Simulation summary

LDA predicts that trigonal HfVSe2S2 (P3m1, no. 156) (4 + 4 superlattice) has a net spin moment of 0.09 μ_B/atom.

r2SCAN gives Mn2FeGe3 (Cmmm) a net spin moment of 1.00 μ_B/atom.

GAM predicts that orthorhombic Fe2Pd3Au (Cmmm, no. 65) has a net spin moment of 1.23 μ_B/atom.

LDA predicts that CaRu2Ni3 (P6/mmm) has a net spin moment of 0.26 μ_B/atom.

EV93 predicts that orthorhombic Li2MnBr2Cl2 (Cmmm, no. 65) (1 + 1 superlattice) has a net spin moment of 0.71 μ_B/atom.

r2SCAN predicts that tetragonal UPS (P4/nmm, no. 129) has a net spin moment of 0.83 μ_B/atom. When it is measured, the saturation moment per atom is 0.3433 μB (single crystal, 20 K, vibrating-sample magnetometry).

SCAN+rVV10 predicts that triclinic MgMnMo2O8 (P-1, no. 2) (2 + 2 superlattice) (remark: not the ground state) has a net spin moment of 0.42 μ_B/atom.

PBEsol+SOC predicts that tetragonal NdPt2Si2 (I4/mmm, no. 139) has a net spin moment of 0.67 μ_B/atom.

PBEsol gives monoclinic Fe2Co2Ni3Pd3 (Pm, no. 6) (1 + 1 superlattice) a net spin moment of 1.20 μ_B/atom.

MS-PBEl predicts that Co6AlGa (P4/nmm) (2 + 2 superlattice) (remark: doubtful: the run may have ended in a false, metastable or unconverged electronic or spin state) has a net spin moment of 1.12 μ_B/atom.

PBEsol gives hexagonal CaFeRuNi3 (P6/mmm, no. 191) (1 + 1 superlattice) a net spin moment of 0.73 μ_B/atom.

LDA (VWN) gives tetragonal WFePt2 (P4/mmm, no. 123) a net spin moment of 0.80 μ_B/atom.